{"formula": "rhombohedral Ga₅As₄Sb", "sg": "No. 160", "case": "pressure: 3 GPa", "xc": "HSE06", "average volume per atom [Å³/atom]": 23.1}
{"formula": "trigonal LaAuMgSb₂", "sg": "No. 156", "xc": "HSE06", "average volume per atom [Å³/atom]": 29.9}
{"formula": "tetragonal magnesium telluride", "sg": "No. 129", "xc": "r²SCAN+D3(BJ)", "average volume per atom [Å³/atom]": 31.1, "observed": "MgTe (P63mc): volume 32.42 Å³/atom (diffraction)"}
{"formula": "rhombohedral Sc₂SbAsO₆", "sg": "No. 160", "case": "under biaxial strain of -1.6% in the (101̄0) plane", "xc": "r²SCAN-L", "average volume per atom [Å³/atom]": 14.4}